Simulation summary

formula, space group, case, theory, remark, top zone-centre optical mode [cm-1], experiment
Ge3Si, P-4m2, +1% uniaxial strain along [001], Tersoff (force field), without LO-TO splitting, 429, -
Ge2SSe, -, "sheet, in-plane strain: +2%, biaxial", PET-MAD-S 1.6 (machine-learned potential), doubtful: it relaxed to a cell whose proportions differ from the given one's by over 8%; without LO-TO splitting, 337, -
NiSc, Pm-3m, -3% biaxial strain in the (001) plane, PBEsol, without LO-TO splitting, 212, -
InGaP2, P3m1, -, PBE+D3, without LO-TO splitting, 351, "InGaP2 (alloy, F-43m): highest zone-centre phonon = 372 cm⁻¹ (infrared transmission)"
Cd3Zr, "Pm-3m, No. 221", -, r2SCAN, without LO-TO splitting, 173, -
TaMg7, "Fm-3m, No. 225", -, MACE-MPA-0 (machine-learned potential), without LO-TO splitting, 256, -
Cu2TeSe, "P-6m2, No. 187", under biaxial strain of -1% in the (0001) plane, PBE, without LO-TO splitting, 164, -
α-lead monoxide, -, "(001) in-plane biaxial strain of +2.25%, no out-of-plane cell relaxation", rev-vdW-DF2, without LO-TO splitting, 368, -